First-principles data

When Fe2ZnSi in P4/mmm, No. 123 (uniaxial [001] strain of +3%) is calculated with PET-OMat-S (machine-learned potential), the energy relative to the unstrained cell is 2.485 meV/atom and the uniaxial stress, positive in tension is 2.256 GPa.

When Hf2SnSSe5 in P3m1, No. 156 ((0001) in-plane biaxial strain of +2%, no out-of-plane cell relaxation) is calculated with r2SCAN+D3(BJ), the hole mass (harmonic mean over directions) is 0.779 m_e, the energy relative to the unstrained cell is 9.036 meV/atom and the mean in-plane stress, positive in tension is 2.846 GPa.

When Na2LiRhH6 in P-3m1, No. 164 is calculated with DFT (LDA), the elastic constant C13 is -3.71 GPa, the elastic constant C33 is 69.72 GPa, the elastic constant C44 is 6.26 GPa, the Poisson's ratio (Hill average) is 0.211, the longitudinal speed of sound in a polycrystal is 4.092 km/s and the transverse speed of sound in a polycrystal is 2.477 km/s.

We ran MACE-MPA-0 (machine-learned potential) on AgAuPbO2 in C2/c, No. 15 and found that its lowest optical phonon at the zone centre (negative if imaginary) is 28.26 cm⁻¹.

When Cs2NaFeF6 in Fm-3m, No. 225 is calculated with TPSS, the largest spin moment on one atom is 4.170 μB.

We ran DFT (r2SCAN) on LiScPdGe in F-43m, No. 216 and found that its volume is 15 Å³/atom.

We ran revTPSS on ordered In0.4Al0.6As0.2P0.8 in R3m, No. 160 and found that its theoretical smallest direct gap is 1.291 eV.

We ran r2SCAN+D3(BJ) on C3H12GaN in R3m, No. 160 (under an applied pressure of 6 GPa) and found that its lowest optical phonon at the zone centre (negative if imaginary) is -226.8 cm⁻¹.

When LiSc2NbO6 in R3, No. 146 is calculated with DFT-PBEsol, the median energy of the optical transitions is 7.575 eV.

When rhombohedral potassium niobate is calculated with MACE-MPA-0 (machine-learned potential), the bulk modulus is 95 GPa. Measurements on KNbO3 (orthorhombic, Amm2) find a bulk modulus of 143 GPa (300 K, isothermal, Murnaghan fit up to 12 GPa, X-ray diffraction under pressure).

We ran DFT (r2SCAN) on SrMg4Ag5 in P4/mmm and found that its shear modulus (Hill average) is 22.06 GPa, its Young's modulus (Hill average) is 58.56 GPa, its elastic constant C11 is 65.26 GPa, its elastic constant C12 is 49.78 GPa, its elastic constant C13 is 47.45 GPa and its elastic constant C33 is 95.63 GPa.

We ran TPSSh on WMo2S4Se2 in P-6m2, No. 187 and found that its theoretical band gap is 1.1 eV.

We ran DFT-PBEsol on Y2W in I4/mmm, No. 139 and found that its lowest optical phonon at the zone centre (negative if imaginary) is 100.8 cm⁻¹.

We ran HSE06+D3 on hafnium triselenide in P2_1/m, No. 11 (uniaxial [010] strain of -0.75%) and found that its longest distance from Se to its first shell of neighbours is 2.857 Å and its mean transverse strain is 0.153 %.

When Cr4Zn2CS in P-3m1, No. 164 is calculated with DFT-PBEsol (remark: not the ground state), the volume is 12 Å³/atom.

When Zr5Te4 in I4/m, No. 87 is calculated with DFT-PBEsol, the volume is 24 Å³/atom. In experiments on it, the volume is 24.74 Å³/atom (293 K, diffraction).